{"formula": "cubic S2Ti", "case": "point defect Ge_{Ti}, 1 of 16 replaced", "xc": "GFN1-xTB (tight binding)", "calculated largest eigenvalue gap in the neighborhood of the Fermi level [eV]": 0.221, "calculated HOMO-LUMO energy gap ΔE_HL [eV]": 0.221, "lab value": "undoped S2Ti (P-3m1): band gap 0.2 eV (approximate, degenerate semiconductor)"}
{"formula": "monoclinic SeSr6Te5", "sg": "C2/m, No. 12", "case": "point defect I_{Te} (site 1 of 3), 1 of 15 replaced", "xc": "WC", "calculated largest eigenvalue gap in the neighborhood of the Fermi level [eV]": 2.085, "calculated HOMO-LUMO energy gap ΔE_HL [eV]": 0.000}
{"formula": "Ge4SSe3", "sg": "P21/m", "xc": "rMS-RPBEl", "calculated largest eigenvalue gap in the neighborhood of the Fermi level [eV]": 0.997, "calculated HOMO-LUMO energy gap ΔE_HL [eV]": 0.997, "lab value": "GeS0.25Se0.75 (alloy, Pnma): band gap 1.27 eV (nanostructure, diffuse reflectance)"}
{"formula": "In3AlAs3Sb", "sg": "Pm", "case": "neutral In-on-Sb antisite, 32-atom cell", "xc": "TASK", "calculated largest eigenvalue gap in the neighborhood of the Fermi level [eV]": 0.306, "calculated HOMO-LUMO energy gap ΔE_HL [eV]": 0.306}
{"formula": "tetragonal O4SbSc", "sg": "I4_1md, No. 109", "case": "point defect Sn_{Sb}, 1 of 4 replaced", "xc": "mBEEF", "calculated largest eigenvalue gap in the neighborhood of the Fermi level [eV]": 1.982, "calculated HOMO-LUMO energy gap ΔE_HL [eV]": 0.000}
{"formula": "tetragonal ordered ZnS0.25Se0.75", "sg": "P-4m2, No. 115", "case": "point defect As_{Se} (site 2 of 2), 1 of 12 replaced", "xc": "HSE", "calculated largest eigenvalue gap in the neighborhood of the Fermi level [eV]": 1.819, "calculated HOMO-LUMO energy gap ΔE_HL [eV]": 0.000, "highest spin magnetic moment among all atomic sites [μ_B]": 0.275}
{"formula": "monoclinic HgRbSbSe3", "sg": "P2_1/c, No. 14", "case": "point defect Al_{Hg}, 1 of 4 replaced", "xc": "MVS", "remark": "doubtful: the k-mesh, or the interpolation on it, may be too coarse", "calculated largest eigenvalue gap in the neighborhood of the Fermi level [eV]": 1.097, "lab value": "undoped HgRbSbSe3 (P21/c): band gap 1.7 eV (powder, diffuse reflectance)"}
{"formula": "rhombohedral IrNaS2", "sg": "R-3m, No. 166", "xc": "HSE", "calculated largest eigenvalue gap in the neighborhood of the Fermi level [eV]": 2.149, "calculated HOMO-LUMO energy gap ΔE_HL [eV]": 2.149}
{"formula": "orthorhombic AlGa3InP5", "sg": "Imm2, No. 44", "case": "point defect As_{P} (site 3 of 5), 4% As doping", "xc": "HSE", "calculated largest eigenvalue gap in the neighborhood of the Fermi level [eV]": 2.092, "calculated HOMO-LUMO energy gap ΔE_HL [eV]": 2.092}
{"formula": "monoclinic At2Mn", "sg": "C2/m, No. 12", "case": "point defect Mn_{i} (q = 0), 36-atom simulation cell", "xc": "HSE", "calculated largest eigenvalue gap in the neighborhood of the Fermi level [eV]": 1.652, "net spin magnetisation per cell [μ_B]": 5, "highest spin magnetic moment among all atomic sites [μ_B]": 4.553}
{"formula": "AgAl3As2Te2", "sg": "P-4m2", "case": "Se substituting for Te, 1 in 8", "xc": "HISS", "calculated largest eigenvalue gap in the neighborhood of the Fermi level [eV]": 1.765, "calculated HOMO-LUMO energy gap ΔE_HL [eV]": 1.765}
{"formula": "tetragonal Br4I2K2Te", "sg": "I4/m, No. 87", "case": "point defect V_{K} (q = 0), 36-atom simulation cell", "xc": "HSE", "calculated largest eigenvalue gap in the neighborhood of the Fermi level [eV]": 2.107, "highest spin magnetic moment among all atomic sites [μ_B]": 0.056}
{"formula": "grossite (Al4CaO7)", "case": "point defect Ni_{Al} (site 2 of 2), 1 of 16 replaced", "xc": "HSE", "calculated largest eigenvalue gap in the neighborhood of the Fermi level [eV]": 3.392, "calculated HOMO-LUMO energy gap ΔE_HL [eV]": 3.392, "net spin magnetisation per cell [μ_B]": 3, "highest spin magnetic moment among all atomic sites [μ_B]": 2.082}
{"formula": "monoclinic GeN2OSi", "sg": "Pc, No. 7", "case": "point defect Se_{O} (next to 1 Ge and 1 Si), 1 of 8 replaced", "xc": "GGA-PBEsol", "remark": "doubtful: the cell isn't fully relaxed", "calculated largest eigenvalue gap in the neighborhood of the Fermi level [eV]": 2.198, "calculated HOMO-LUMO energy gap ΔE_HL [eV]": 2.198}
{"formula": "rhombohedral Cd2Mg2O7Zn3", "sg": "R3m, No. 160", "case": "point defect V_{Cd} (q = 0) (site 2 of 2), 42-atom simulation cell", "xc": "DD-RSH-CAM", "remark": "doubtful", "calculated largest eigenvalue gap in the neighborhood of the Fermi level [eV]": 1.238}
{"formula": "TlCuS", "sg": "P4/nmm", "case": "N substituting for S, 1 in 8", "xc": "r²SCAN+rVV10", "calculated largest eigenvalue gap in the neighborhood of the Fermi level [eV]": 0.291, "calculated HOMO-LUMO energy gap ΔE_HL [eV]": 0.000}